r2SCAN meta-GGA predicts that ZnMn2TiO6 (space group No. 146) (remark: without LO-TO splitting) has a highest Γ-point phonon frequency of 667 cm-1.
MACE-MPA-0 (machine-learned potential) gives Zn2ScAl3O8 (space group Cm) (remark: without LO-TO splitting) a highest Γ-point phonon frequency of 698 cm-1.
DFT (PBEsol) gives WGa8 (space group No. 139) (remark: without LO-TO splitting) a highest Γ-point phonon frequency of 177 cm-1.
HSE06+D3 gives CIN (space group No. 59) (at 1.5 GPa) (remark: without LO-TO splitting) a highest Γ-point phonon frequency of 2311 cm-1. In the lab, CIN (R3m) at ambient pressure shows a highest zone-centre phonon of 2172 cm⁻¹ (78 K, Raman).
DFT (PBEsol) gives antiperovskite La3InN (ε_biax = +1.5% in the (001) plane) (remark: without LO-TO splitting) a highest Γ-point phonon frequency of 327 cm-1.
DFT (PBEsol) gives Mg3SeTe2 (space group I-4m2) (remark: without LO-TO splitting) a highest Γ-point phonon frequency of 294 cm-1.
PET-MAD-S 1.6 (machine-learned potential) gives MgHf2B6 (space group No. 191) (remark: without LO-TO splitting) a highest Γ-point phonon frequency of 679 cm-1.
SevenNet-l3i5 (machine-learned potential) predicts that EuLiTeF (space group No. 129) (remark: without LO-TO splitting) has a highest Γ-point phonon frequency of 331 cm-1.
HSE06 hybrid DFT predicts that CoPdS2 (space group No. 187) (remark: without LO-TO splitting) has a highest Γ-point phonon frequency of 439 cm-1.
HSE06 hybrid DFT gives ScPtCo2 (space group No. 123) (remark: without LO-TO splitting) a highest Γ-point phonon frequency of 262 cm-1.
PET-OMat-S (machine-learned potential) gives MnPd3Co3Pt (space group No. 99) (remark: without LO-TO splitting) a highest Γ-point phonon frequency of 235 cm-1.
PET-OMat-S (machine-learned potential) predicts that CoAu2AgIn2 (space group R3m) (remark: without LO-TO splitting) has a highest Γ-point phonon frequency of 160 cm-1.
HSEsol predicts that W5Rh (space group No. 123) (remark: without LO-TO splitting) has a highest Γ-point phonon frequency of 220 cm-1.
rVV10 gives COS (space group No. 160) (at 4.5 GPa) (remark: without LO-TO splitting) a highest Γ-point phonon frequency of 1958 cm-1. In the lab, COS (R3m) shows a highest zone-centre phonon of 2004 cm⁻¹ (film, 65 K, infrared transmission at normal incidence).
MACE-MPA-0 (machine-learned potential) gives Cu2MgGeS2Se2 (space group No. 5) (remark: without LO-TO splitting) a highest Γ-point phonon frequency of 317 cm-1.
PET-OMAD-S (machine-learned potential) predicts that Rb2HCl (space group No. 123) (remark: without LO-TO splitting) has a highest Γ-point phonon frequency of 396 cm-1.
Stillinger-Weber (force field) gives Hg5Se4Te (space group No. 160) (remark: without LO-TO splitting) a highest Γ-point phonon frequency of 213 cm-1.
DFT (PBEsol) predicts that La3CuPbS7 (space group No. 173) (remark: without LO-TO splitting) has a highest Γ-point phonon frequency of 341 cm-1.
SevenNet-0 (machine-learned potential) predicts that U2NBiS2 (space group P-4m2) (remark: without LO-TO splitting) has a highest Γ-point phonon frequency of 274 cm-1.
MACE-MPA-0 (machine-learned potential) gives Cd3Sn4S3Se4 (space group R3m) (remark: without LO-TO splitting) a highest Γ-point phonon frequency of 217 cm-1.
PET-OMat-S (machine-learned potential) gives Nb2WRu4Co (space group No. 12) (remark: without LO-TO splitting) a highest Γ-point phonon frequency of 243 cm-1.
PET-MAD-S 1.6+D3(BJ) (machine-learned potential) gives ScAg2SbS4 (space group No. 10) (remark: without LO-TO splitting) a highest Γ-point phonon frequency of 283 cm-1.
SevenNet-l3i5 (machine-learned potential) gives Ga2BNP2 (space group Cm) (remark: without LO-TO splitting) a highest Γ-point phonon frequency of 814 cm-1.
DFT (PBEsol) predicts that RuAg3Cu4 (space group No. 10) (remark: without LO-TO splitting) has a highest Γ-point phonon frequency of 255 cm-1.